W7Mo24Fe (Fm-3m)
functional: r2SCAN meta-GGA
calculated band gap: 0.00 eV

Ag3C2O6 (P-1)
functional: HSE06 hybrid DFT
calculated band gap: 1.48 eV

BiIn2Se4I (Pnma)
functional: HSE06 hybrid DFT
calculated band gap: 2.14 eV

MgCd3S4 (Pmn21)
functional: HSE06 hybrid DFT
calculated band gap: 2.78 eV

HgMg3O4 (Pmn21)
functional: HSE06 hybrid DFT
calculated band gap: 2.57 eV

Bi4GeTe7 (P-3m1)
functional: HSE06 with spin-orbit coupling
calculated band gap: 0.00 eV
expt.: band gap 0.22 eV (0 K, intrinsic conductivity against temperature)

HgO4Sm2 (C2/m)
functional: HSE06 hybrid DFT
remark: 4f levels left out
calculated band gap: 3.75 eV

Ag16Al8Ga7LuSe32 (I-4)
functional: HSEsol
calculated band gap: 1.84 eV